Relaxed structures from a DFT study of La on Bi's site in Bi2Se3 (R-3m)

They can include metastable forms and reference structures, such as a clean host or a free molecule. Learned potentials proposed many of the starting structures, and made any amorphous part.

A periodic cell (Bi19LaSe30), relaxed in r2SCAN+rVV10:
50
Lattice="-10.3616 3.5894 0 -4.1447 -4.7858 -9.76 -6.217 -5.9823 9.76" pbc="T T T"
Bi -12.445 -2.39 -7.847
Bi -8.29 -2.378 -7.843
Se -14.505 -3.576 -6.28
Se -6.211 -3.551 -6.286
Se -10.37 -3.545 -6.288
Se -12.456 -0.015 -6.278
Se -16.585 -4.784 -3.505
Se -12.434 -4.781 -3.493
Se -8.293 -4.774 -3.472
Se -14.512 -1.203 -3.496
Se -10.361 -1.213 -3.478
Se -6.22 -1.207 -3.486
Bi -14.513 -5.991 -1.955
Bi -6.225 -5.981 -1.955
Bi -4.144 -2.381 -1.951
Bi -18.667 -5.973 -1.941
Bi -10.361 -5.977 -1.927
Bi -12.433 -2.398 -1.944
Bi -8.296 -2.38 -1.919
Bi -10.36 1.214 -1.94
Se -16.582 -7.184 -0.025
Se -12.438 -7.186 -0.022
Se -8.288 -7.174 -0.013
Se -14.52 -3.57 0.024
Se -10.372 -3.584 -0.006
Se -6.208 -3.599 0.037
Se -12.451 -0.002 0.024
Se -8.292 0.016 -0.027
Se -4.144 0.013 -0.022
Bi -10.362 -8.377 1.917
Bi -16.602 -4.8 1.941
Bi -12.417 -4.797 1.942
Bi -8.302 -4.808 1.945
La -14.5 -1.189 1.917
Bi -10.326 -1.214 1.943
Bi -6.203 -1.16 1.925
Bi -2.062 -1.165 1.925
Se -14.51 -5.969 3.488
Se -10.374 -6.005 3.492
Se -6.321 -6.048 3.507
Se -12.313 -2.448 3.498
Se -8.248 -2.384 3.486
Se -4.127 -2.239 3.484
Se -8.313 -7.196 6.268
Se -14.529 -3.594 6.257
Se -10.353 -3.592 6.272
Se -6.219 -3.582 6.261
Bi -12.445 -4.78 7.821
Bi -8.289 -4.778 7.824
Se -16.564 -2.383 9.724

A periodic cell (Bi19LaSe30, charge +2), relaxed in r2SCAN+rVV10:
50
Lattice="-10.3616 3.5894 0 -4.1447 -4.7858 -9.76 -6.217 -5.9823 9.76" pbc="T T T"
Bi -8.258 -2.494 -7.849
Bi -12.392 -2.307 -7.778
Se -6.169 -3.551 -6.252
Se -10.343 -3.549 -6.252
Se -12.408 0.079 -6.26
Se -14.439 -3.524 -6.222
Se -14.503 -1.218 -3.559
Se -16.608 -4.814 -3.525
Se -12.428 -4.81 -3.514
Se -8.329 -4.767 -3.517
Se -10.407 -1.162 -3.538
Se -6.228 -1.163 -3.508
Bi -12.477 -2.381 -2.065
Bi -14.522 -5.975 -1.979
Bi -6.26 -6.007 -2.013
Bi -8.341 -2.376 -2.024
Bi -4.13 -2.346 -2.048
Bi -18.647 -5.96 -1.861
Bi -10.363 -6.009 -1.94
Bi -10.393 1.209 -1.905
Se -14.526 -3.582 -0.069
Se -6.319 -3.502 -0.112
Se -10.364 -10.729 -0.004
Se -16.554 -7.157 0.035
Se -12.435 -7.167 -0.015
Se -8.25 -7.138 0.015
Se -4.074 -0.097 0.001
Se -12.372 0.009 -0.022
Se -10.315 -3.607 0.116
Se -8.427 -0.027 0.127
La -14.571 -0.994 1.553
Bi -10.345 -8.343 1.918
Bi -16.505 -4.852 1.922
Bi -12.588 -4.893 1.918
Bi -8.482 -4.685 1.851
Bi -10.228 -1.032 1.936
Bi -6.159 -1.15 1.974
Bi -2.026 -1.148 1.977
Se -14.529 -6.154 3.472
Se -10.43 -5.916 3.465
Se -8.279 -2.348 3.479
Se -4.115 -2.296 3.478
Se -13.332 -2.654 3.666
Se -15.736 -2.644 3.727
Se -8.233 -7.133 6.198
Se -10.425 -3.61 6.254
Se -6.202 -3.608 6.267
Se -14.446 -3.675 6.531
Bi -8.26 -4.785 7.811
Bi -12.329 -4.803 7.901

A periodic cell (Bi37LaSe57), relaxed in r2SCAN+rVV10:
95
Lattice="-4.1447 9.5717 -9.76 -14.5063 3.5894 0 -4.1447 11.9646 9.76" pbc="T T T"
Bi -16.586 11.955 -7.82
Bi -12.442 11.95 -7.821
Bi -8.293 11.963 -7.822
Se -4.152 7.181 -6.263
Se -14.513 10.769 -6.258
Se -10.361 10.77 -6.263
Se -6.223 10.759 -6.265
Se -16.591 14.341 -6.257
Se -12.462 14.321 -6.251
Se -8.291 14.346 -6.25
Se -10.357 5.983 -3.476
Se -6.216 5.988 -3.468
Se -16.579 9.579 -3.466
Se -12.431 9.572 -3.468
Se -8.283 9.566 -3.469
Se -4.149 9.568 -3.468
Se -10.351 13.147 -3.47
Se -14.517 13.154 -3.462
Se -6.209 13.153 -3.471
Se -16.584 16.735 -3.462
Se -12.467 16.727 -3.46
Se -8.282 16.748 -3.488
Bi -12.433 4.785 -1.929
Bi -8.293 4.78 -1.917
Bi -4.144 4.777 -1.917
Bi -14.5 8.375 -1.906
Bi -10.363 8.372 -1.914
Bi -6.223 8.372 -1.919
Bi -16.572 11.96 -1.92
Bi -12.431 11.959 -1.903
Bi -8.295 11.97 -1.919
Bi -18.65 15.56 -1.922
Bi -14.498 15.554 -1.901
Bi -10.359 15.556 -1.92
Bi -6.212 15.561 -1.921
Bi -16.568 19.144 -1.909
Bi -12.435 19.143 -1.931
Bi -8.288 19.142 -1.932
Se -10.364 3.585 0.008
Se -6.221 3.57 0.004
Se -2.07 3.572 0.003
Se -12.433 7.173 0.014
Se -8.297 7.17 0.021
Se -14.509 10.774 0.019
Se -10.373 10.768 0.009
Se -12.415 14.361 0.009
Se -8.295 14.37 -0.005
Se -18.649 17.95 0.014
Se -10.364 17.948 -0.003
Se -14.485 17.954 0.01
Se -20.719 21.535 0.004
Se -16.576 21.53 0.004
Se -12.426 21.535 -0.003
Se -8.287 21.526 0
Se -4.153 7.194 0.057
Se -6.206 10.754 0.057
Se -16.604 14.343 0.061
Bi -14.512 5.963 1.94
Bi -10.377 5.964 1.947
Bi -12.438 9.561 1.947
La -4.151 9.567 1.945
Bi -10.347 13.157 1.943
Bi -12.438 16.744 1.94
Bi -8.3 16.758 1.934
Bi -18.653 20.347 1.944
Bi -14.498 20.344 1.938
Bi -10.368 20.334 1.934
Bi -6.249 5.958 1.968
Bi -8.317 9.548 1.972
Bi -16.558 9.553 1.966
Bi -14.479 13.143 1.967
Bi -6.215 13.19 1.96
Bi -16.577 16.78 1.963
Se -14.494 8.34 3.505
Se -6.332 8.301 3.52
Se -10.397 8.357 3.51
Se -16.47 11.899 3.516
Se -12.397 11.958 3.506
Se -8.284 11.965 3.51
Se -14.502 15.557 3.51
Se -10.358 15.555 3.497
Se -6.232 15.588 3.5
Se -18.65 15.683 3.512
Se -12.431 19.144 3.497
Se -16.564 19.179 3.503
Se -14.482 10.755 6.293
Se -10.362 10.763 6.275
Se -6.209 10.764 6.269
Se -16.574 14.356 6.272
Se -12.43 14.357 6.279
Se -8.286 14.373 6.287
Se -18.644 17.97 6.292
Bi -14.502 13.156 7.83
Bi -10.36 13.159 7.837
Bi -6.207 13.161 7.836

A periodic cell (Bi19LaSe30), relaxed in HSE06:
50
Lattice="-10.3616 3.5894 0 -4.1447 -4.7858 -9.76 -6.217 -5.9823 9.76" pbc="T T T"
Bi -12.436 -2.395 -7.861
Bi -8.29 -2.375 -7.861
Se -14.502 -3.575 -6.33
Se -10.362 -3.546 -6.333
Se -6.21 -3.55 -6.34
Se -12.454 -0.016 -6.332
Se -16.58 -4.781 -3.457
Se -12.444 -4.779 -3.443
Se -8.292 -4.777 -3.419
Se -14.516 -1.204 -3.446
Se -10.364 -1.216 -3.43
Se -6.222 -1.204 -3.437
Bi -18.66 -5.973 -1.926
Bi -14.518 -5.991 -1.934
Bi -10.367 -5.974 -1.914
Bi -6.227 -5.981 -1.936
Bi -12.437 -2.396 -1.927
Bi -8.298 -2.378 -1.904
Bi -4.148 -2.377 -1.934
Bi -10.36 1.214 -1.925
Se -16.58 -7.186 -0.025
Se -12.436 -7.187 -0.024
Se -8.29 -7.174 -0.015
Se -14.52 -3.561 0.029
Se -10.374 -3.585 -0.011
Se -6.202 -3.604 0.043
Se -12.459 -0.006 0.032
Se -8.289 0.018 -0.033
Se -4.145 0.014 -0.021
Bi -10.36 -8.374 1.904
Bi -16.599 -4.801 1.924
Bi -12.415 -4.794 1.925
Bi -8.296 -4.812 1.929
La -14.501 -1.196 1.9
Bi -10.323 -1.221 1.927
Bi -6.197 -1.16 1.908
Bi -2.067 -1.168 1.913
Se -14.505 -5.964 3.44
Se -10.375 -6 3.441
Se -8.241 -2.383 3.436
Se -4.13 -2.243 3.431
Se -6.318 -6.052 3.456
Se -12.31 -2.452 3.452
Se -8.315 -7.199 6.315
Se -14.528 -3.596 6.303
Se -10.36 -3.582 6.312
Se -6.223 -3.589 6.316
Bi -12.443 -4.775 7.841
Bi -8.303 -4.774 7.84
Se -16.563 -2.381 9.723

A periodic cell (Bi19LaSe30, charge +2), relaxed in HSE06:
50
Lattice="-10.3616 3.5894 0 -4.1447 -4.7858 -9.76 -6.217 -5.9823 9.76" pbc="T T T"
Bi -8.255 -2.493 -7.866
Bi -12.39 -2.307 -7.793
Se -14.432 -3.508 -6.252
Se -10.341 -3.541 -6.294
Se -6.164 -3.549 -6.299
Se -12.406 0.072 -6.294
Se -16.609 -4.806 -3.485
Se -12.433 -4.804 -3.478
Se -8.327 -4.767 -3.483
Se -14.498 -1.221 -3.522
Se -10.404 -1.166 -3.499
Se -6.226 -1.163 -3.471
Bi -12.484 -2.371 -2.053
Bi -14.527 -5.967 -1.97
Bi -6.262 -6.005 -1.994
Bi -8.333 -2.385 -2.011
Bi -4.135 -2.344 -2.022
Bi -10.364 -6.011 -1.929
Bi -10.393 1.214 -1.899
Bi -18.651 -5.955 -1.848
Se -14.529 -3.583 -0.063
Se -6.304 -3.508 -0.101
Se -10.363 -10.722 -0.01
Se -16.556 -7.153 0.028
Se -12.431 -7.165 -0.018
Se -8.248 -7.138 0.011
Se -4.075 -0.093 -0.004
Se -12.382 0.01 -0.015
Se -10.31 -3.607 0.118
Se -8.437 -0.028 0.125
La -14.569 -1.015 1.563
Bi -8.506 -4.671 1.83
Bi -10.339 -8.345 1.897
Bi -16.499 -4.867 1.907
Bi -12.593 -4.904 1.905
Bi -10.207 -1.012 1.924
Bi -6.148 -1.146 1.958
Bi -2.033 -1.148 1.957
Se -14.527 -6.156 3.434
Se -10.434 -5.917 3.424
Se -8.267 -2.337 3.437
Se -4.117 -2.288 3.438
Se -13.345 -2.688 3.65
Se -15.721 -2.679 3.708
Se -8.245 -7.138 6.243
Se -10.428 -3.618 6.305
Se -6.209 -3.606 6.308
Se -14.45 -3.659 6.536
Bi -8.255 -4.792 7.828
Bi -12.337 -4.792 7.899

A periodic cell (Bi19LaSe30), relaxed in DD-RSH-CAM:
50
Lattice="-10.3616 3.5894 0 -4.1447 -4.7858 -9.76 -6.217 -5.9823 9.76" pbc="T T T"
Bi -12.436 -2.396 -7.856
Bi -8.29 -2.375 -7.856
Se -14.502 -3.574 -6.313
Se -6.209 -3.55 -6.326
Se -10.362 -3.546 -6.319
Se -12.453 -0.015 -6.318
Se -16.58 -4.781 -3.473
Se -12.444 -4.779 -3.459
Se -14.517 -1.206 -3.463
Se -6.221 -1.204 -3.452
Se -8.292 -4.777 -3.432
Se -10.365 -1.217 -3.444
Bi -18.66 -5.973 -1.931
Bi -14.518 -5.991 -1.94
Bi -10.367 -5.974 -1.919
Bi -6.226 -5.981 -1.941
Bi -12.438 -2.395 -1.932
Bi -8.297 -2.378 -1.909
Bi -4.148 -2.378 -1.939
Bi -10.361 1.214 -1.93
Se -16.58 -7.185 -0.024
Se -12.437 -7.186 -0.023
Se -8.29 -7.175 -0.015
Se -14.52 -3.561 0.027
Se -10.374 -3.585 -0.01
Se -6.202 -3.604 0.043
Se -12.46 -0.006 0.03
Se -8.289 0.017 -0.032
Se -4.145 0.014 -0.02
Bi -10.36 -8.374 1.908
Bi -16.598 -4.8 1.929
Bi -12.417 -4.793 1.93
Bi -8.295 -4.811 1.935
La -14.5 -1.195 1.909
Bi -10.324 -1.219 1.932
Bi -6.198 -1.161 1.913
Bi -2.066 -1.169 1.917
Se -4.13 -2.246 3.444
Se -14.505 -5.964 3.458
Se -10.376 -5.998 3.456
Se -6.314 -6.049 3.471
Se -12.314 -2.448 3.465
Se -8.241 -2.381 3.452
Se -8.316 -7.2 6.3
Se -14.528 -3.597 6.286
Se -10.359 -3.585 6.297
Se -6.223 -3.59 6.3
Bi -12.443 -4.775 7.836
Bi -8.303 -4.775 7.836
Se -16.562 -2.381 9.723

A periodic cell (Bi19LaSe30, charge +2), relaxed in DD-RSH-CAM:
50
Lattice="-10.3616 3.5894 0 -4.1447 -4.7858 -9.76 -6.217 -5.9823 9.76" pbc="T T T"
Bi -8.256 -2.479 -7.855
Bi -12.395 -2.31 -7.793
Se -10.345 -3.542 -6.289
Se -6.165 -3.547 -6.288
Se -12.401 0.076 -6.286
Se -14.43 -3.52 -6.239
Se -16.615 -4.808 -3.491
Se -12.438 -4.806 -3.493
Se -8.33 -4.768 -3.487
Se -14.495 -1.23 -3.535
Se -10.407 -1.164 -3.507
Se -6.229 -1.156 -3.484
Bi -12.48 -2.38 -2.054
Bi -14.53 -5.967 -1.972
Bi -6.26 -6.002 -1.999
Bi -8.335 -2.381 -2.012
Bi -4.139 -2.351 -2.039
Bi -10.366 -6.008 -1.934
Bi -10.388 1.219 -1.897
Bi -18.652 -5.962 -1.849
Se -14.527 -3.578 -0.064
Se -6.309 -3.509 -0.104
Se -10.366 -10.722 -0.008
Se -16.557 -7.155 0.031
Se -12.432 -7.164 -0.019
Se -8.25 -7.138 0.015
Se -4.075 -0.093 -0.001
Se -12.376 0.006 -0.017
Se -10.314 -3.61 0.117
Se -8.431 -0.028 0.124
La -14.575 -1.01 1.555
Bi -8.499 -4.671 1.833
Bi -10.34 -8.348 1.904
Bi -16.496 -4.864 1.911
Bi -12.589 -4.898 1.906
Bi -10.209 -1.025 1.924
Bi -6.158 -1.149 1.965
Bi -2.021 -1.149 1.967
Se -10.43 -5.916 3.426
Se -8.27 -2.342 3.449
Se -4.114 -2.3 3.436
Se -14.523 -6.136 3.454
Se -13.345 -2.68 3.648
Se -15.726 -2.668 3.713
Se -8.241 -7.137 6.233
Se -10.427 -3.62 6.308
Se -6.204 -3.609 6.305
Se -14.447 -3.665 6.526
Bi -8.25 -4.789 7.82
Bi -12.344 -4.794 7.903
